{"compound": "AgAsCl6Rb", "space_group": "C2, No. 5", "method": "DFT-PBEsol", "V/N [A^3/atom]": 30}
{"compound": "BaO3P", "space_group": "Fm-3m, No. 225", "method": "DFT-PBEsol", "V/N [A^3/atom]": 12}
{"compound": "WC-type tungsten mononitride", "method": "DFT-r2SCAN", "V/N [A^3/atom]": 10, "experiment": "volume = 10.23 Å³/atom (diffraction)"}
{"compound": "Mg2SiTe4", "space_group": "I-42m, No. 121", "method": "r2SCAN+D4", "V/N [A^3/atom]": 34}
{"compound": "B3Os2", "space_group": "P6_3/mmc, No. 194", "method": "LAK", "V/N [A^3/atom]": 10}
{"compound": "AsCdGeP", "space_group": "I2_12_12_1, No. 24", "method": "DFT-HSE06", "V/N [A^3/atom]": 24}
{"compound": "BGa2N5Y2", "space_group": "Imm2, No. 44", "method": "MACE-MPA-0 (machine-learned potential)", "V/N [A^3/atom]": 13}
{"compound": "AgPd3", "space_group": "Pmm2, No. 25", "method": "HSEsol+SOC", "V/N [A^3/atom]": 15}
{"compound": "Sn2HfGeN4", "space_group": "Cm", "system": "+1% uniaxial strain along [010]", "method": "PET-MAD-S 1.6+D3(BJ) (machine-learned potential)", "V/N [A^3/atom]": 15}
{"compound": "HfSe", "space_group": "P63/mmc", "method": "DFT-PBEsol", "V/N [A^3/atom]": 19}
{"compound": "Zr3Si4C7", "space_group": "R3m", "method": "r2SCAN+rVV10+SOC", "V/N [A^3/atom]": 13}
{"compound": "HfSnSSe3", "space_group": "P3m1", "system": "at 4 GPa", "method": "r2SCAN+D3(BJ)", "V/N [A^3/atom]": 23}
{"compound": "AlIn2N3", "space_group": "Fmm2, No. 42", "method": "DFT-PBEsol", "V/N [A^3/atom]": 12}
{"compound": "YTiB4", "space_group": "Pmmm", "method": "DFT-r2SCAN", "V/N [A^3/atom]": 10}
{"compound": "HfWO4", "space_group": "Cmmm", "method": "PET-OMat-S (machine-learned potential)", "remark": "doubtful: it relaxed to a cell whose proportions differ from the given one's by over 8%", "V/N [A^3/atom]": 13}
{"compound": "O2SnZn", "space_group": "I4mm, No. 107", "method": "DFT-PBEsol", "V/N [A^3/atom]": 16}
{"compound": "AlMn2Mo", "space_group": "Fm-3m, No. 225", "system": "-4.5% isotropic strain within the (001) plane", "method": "MACE-MPA-0 (machine-learned potential)", "V/N [A^3/atom]": 13}
{"compound": "SrLaAg2As2", "space_group": "P-3m1", "method": "vdW-DF3-opt2", "V/N [A^3/atom]": 24}
{"compound": "Ru3Al2Si", "space_group": "P4/mmm", "method": "DFT-r2SCAN", "V/N [A^3/atom]": 13}
{"compound": "S (sulphur)", "space_group": "Cmme, No. 67", "system": "at 2 GPa", "method": "HSE06+D3", "V/N [A^3/atom]": 22, "experiment": "S (Fddd) at ambient pressure: volume = 25.76 Å³/atom (298 K, diffraction)"}
{"compound": "Ta2WCu", "space_group": "Fm-3m", "method": "DFT-r2SCAN", "V/N [A^3/atom]": 16}
{"compound": "ordered SrSb2.5As0.5", "space_group": "Cm, No. 8", "method": "vdW-DF2", "V/N [A^3/atom]": 36}
{"compound": "O11Sb2Ti4", "space_group": "C2/m, No. 12", "method": "DFT-PBEsol", "V/N [A^3/atom]": 12}
{"compound": "ordered Cd0.5Hg0.25Zn0.25Se0.75S0.25", "space_group": "Pmm2, No. 25", "system": "+1.2% isotropic strain within the (001) plane", "method": "SCAN+rVV10", "V/N [A^3/atom]": 26}
{"compound": "Bi2FLuO4", "space_group": "C2/m, No. 12", "method": "r2SCAN+D3(BJ)-ATM", "V/N [A^3/atom]": 14}
{"compound": "PdCo8", "space_group": "I4/mmm", "method": "DFT-PBEsol", "V/N [A^3/atom]": 11}
{"compound": "K4O6SSe", "space_group": "P3m1, No. 156", "method": "DFT-r2SCAN", "V/N [A^3/atom]": 18}
{"compound": "PdNiSn4", "space_group": "P4/mmm", "method": "DFT-PBEsol", "V/N [A^3/atom]": 21}
{"compound": "Ti2Sn", "space_group": "I4/mmm", "method": "optB88-vdW", "V/N [A^3/atom]": 18, "experiment": "Ti2Sn (P63/mmc): volume = 17.81 Å³/atom (diffraction)"}
{"compound": "Au3Li", "space_group": "Pm-3m, No. 221", "method": "MACE-MPA-0 (machine-learned potential)", "V/N [A^3/atom]": 17, "experiment": "volume = 15.68 Å³/atom (diffraction)"}
{"compound": "YOF (yttrium oxyfluoride)", "space_group": "P4/nmm, No. 129", "method": "DFT-HSE06", "V/N [A^3/atom]": 12, "experiment": "YOF (R-3m): volume = 13.10 Å³/atom (diffraction)"}
{"compound": "In2Pd", "space_group": "Fm-3m, No. 225", "method": "DFT (LDA)", "V/N [A^3/atom]": 21}